Calculated properties

Formula; Symmetry; Case; Functional; Remark; Result; measured
Mn5Zn; Cmmm; on the lattice of Mn5Al; LDA; -; calculated energy gap 0.00 eV; -
I2Sr2Te; No. 166; -; PBEsol+D3(BJ); -; atomic volume 38.3 Å^3/atom; -
tetragonal tungsten(VI) oxide; No. 129; [100]–[001] shear strain: +6.75%; HSE06; doubtful; electron effective mass m* 0.28 mₑ; unstrained WO3 (P21/c): electron mass = 0.9 m_e (298 K, approximate value)
Cd5HgS5Se; No. 8; -; r2SCAN; -; "D_calc 5.304 g cm⁻³; average nearest-neighbour interatomic distance 2.557 Å; a 15.49 Å; b-axis length 4.204 Å; unit cell dimension c 9.986 Å; β (conventional cell) 105.3 °"; -
NiSn2; No. 140; -; BEEF-vdW; -; density of states within about 0.2 eV of the Fermi energy 0.459 states/eV per atom; -
copper(II) chloride; No. 14; -; optPBE-vdW; -; "arithmetic mean of the Voigt and Reuss shear moduli 10.39 GPa; VRH Young's modulus 26.68 GPa; largest atomic spin magnetic moment 0.495 μ_B; Hill-averaged Poisson ratio 0.284"; CuCl2 (C2/m): ordered moment = 0.5 μB (for Cu, at 2 K, by neutron diffraction, on a powder)
CoI3; C2/m; -; r²SCAN+rVV10; -; "arithmetic mean of the Voigt and Reuss shear moduli 13.10 GPa; VRH Young's modulus 32.57 GPa; Hill-averaged Poisson ratio 0.243"; -
AlGa2LaO6; No. 148; -; PBEsol; -; "D_calc 5.386 g cm⁻³; average nearest-neighbour interatomic distance 1.970 Å; a 5.034 Å; unit cell dimension c 16.92 Å; Ga-site bond length averaged over the 3 nearest neighbours 1.918 Å"; -
ordered Ga0.75Al0.25Se0.625S0.375; No. 156; +3% biaxial strain parallel to (0001); DD-RSH-CAM; -; calculated lowest direct bandgap 1.976 eV; -
C8H4N2S2; No. 14; at 4 gigapascals; LDA; -; harmonic average of the effective mass of holes over crystal directions 1.800 mₑ; -
ordered Sc0.5In0.5N; No. 8; -; LDA; doubtful; harmonic average of the effective mass of holes over crystal directions 0.507 mₑ; -
AlCeMg3Ni; No. 63; -; r2SCAN; -; "density of states within about 0.4 eV of the Fermi energy 1.065 states/eV per atom; spin polarization near EF 37.12 %; largest atomic spin magnetic moment 0.992 μ_B"; -